| Formula | Symmetry | System | observed | Method | Result |
|---|---|---|---|---|---|
| BiInCu4 | No. 187 | - | - | PBEsol | volume 16.2 Å³/atom |
| Zr3Cu2Zn | Fd-3m | at 9 GPa | - | PBEsol | unit-cell parameter a 11.49 angstrom; mass per unit volume 8.165 g/cm3; mean distance to the closest neighbouring atom 2.623 angstrom; shortest Zr–X distance (X in the first shell) 2.780 angstrom; distance from Zr to its farthest first-shell neighbor 3.186 angstrom; ΔV/V_0 -6.114 % |
| ordered In0.5Ga0.5P | No. 31 | (001) biaxial strain, ε = -0.75% | - | PBE | unit-cell parameter a 4.014 angstrom; unit-cell parameter b 8.066 angstrom; lattice parameter c 5.765 angstrom; mass per unit volume 4.386 g/cm3; mean distance to the closest neighbouring atom 2.421 angstrom; shortest In–X distance (X in the first shell) 2.542 angstrom |
| PdNi3 | No. 225 | - | Ni0.75Pd0.25 (alloy, Fm-3m): saturation moment per atom 0.59 μB | LDA | net magnetic moment μ 0.47 μB/atom |
| PdNiGeSi | P21/m | - | - | vdW-DF-cx | average DOS within approximately ±0.2 eV of the Fermi level 0.360 states/eV per atom |
| Heusler InNi2Sc | - | - | - | r²SCAN | average DOS within approximately ±0.2 eV of the Fermi level 0.607 states/eV per atom; ⟨v_F⟩ 5.019 10⁵ m/s |
| ordered Sn0.5Ge0.5S2 | No. 10 | [010]–[001] shear strain: +6.75% | - | HSE06@PBE | theoretical energy band gap 1.29 eV |
| VTiC2 | No. 166 | - | - | PET-OMAD-S (machine-learned potential) | volume 9.2 Å³/atom |
| NiAs-type VP | No. 194 | - | volume 13.62 Å³/atom (diffraction) | PBEsol | volume 12.9 Å³/atom |
| SrPbAsBr | Pmm2 | at 1.5 GPa | - | GLLB-SC | m_h* (harmonic average over directions) 0.907 m_e |
| PtPdSi2 | No. 26 | constrained to the PdNiSi2 lattice | - | PBEsol | average DOS within approximately ±0.2 eV of the Fermi level 0.230 states/eV per atom |
| AlIn3P3As | No. 47 | - | - | PBE | E_f -0.05 eV/atom |